Crystal & Symmetry & Case & Theory & Remark & Result & expt. \\
\hline
CsRbSbF$_{5}$ & Amm2 & - & DSH & - & calculated smallest direct gap 8.623 eV & - \\
LaYV$_{2}$O$_{8}$ & I$\bar{4}$ & - & mBEEF & - & calculated smallest direct gap 3.308 eV & - \\
HfZrS$_{4}$ & C2/m & uniaxial strain ε = -3% along [010] & LDA & - & calculated smallest direct gap 0.598 eV & - \\
SrCa$_{3}$Te$_{2}$S$_{2}$ & Cmmm & +1.5% (001) biaxial strain & r2SCANh+SOC & - & calculated smallest direct gap 2.638 eV & - \\
K2NiF4-type Ca$_{2}$SiO$_{4}$ & I4/mmm & +2% biaxial strain in (100), no Poisson relaxation & HSE & - & calculated smallest direct gap 6.890 eV; energy relative to the unstrained cell 10.03 meV/atom; mean in-plane stress, positive in tension 7.176 GPa & - \\
Sr2AsI & R-3m & +3% uniaxial strain along [1-100] & TASK & - & calculated smallest direct gap 2.762 eV & - \\
YLiSTe & R$\bar{3}$m & - & LDA & - & calculated smallest direct gap 2.124 eV & - \\
CsNaCdSe$_{2}$ & I$\bar{4}$m2 & - & LDA & - & calculated smallest direct gap 1.228 eV & - \\
ScTaO$_{4}$ & C2/c & -3.6% biaxial strain in (001), no Poisson relaxation & HSE & - & calculated smallest direct gap 5.570 eV; energy relative to the unstrained cell 37.29 meV/atom; mean in-plane stress, positive in tension -16.83 GPa & - \\
enargite Cu$_{3}$AsS$_{4}$ & - & -0.5% (100) biaxial strain & HSE & doubtful: the result may owe much to the strain of another method's geometry & calculated smallest direct gap 0.995 eV & unstrained Cu3AsS4 (Pmn21): smallest direct gap = 1.44 eV (optical and photocurrent spectra) \\
ilmenite-type CaSnO$_{3}$ & - & -1% (0001) biaxial strain & LDA & - & calculated smallest direct gap 3.474 eV & - \\
tetragonal perovskite PbTiO$_{3}$ & - & uniaxial strain ε = +1.5% along [110] & DD-RSH-CAM & - & calculated smallest direct gap 4.173 eV & - \\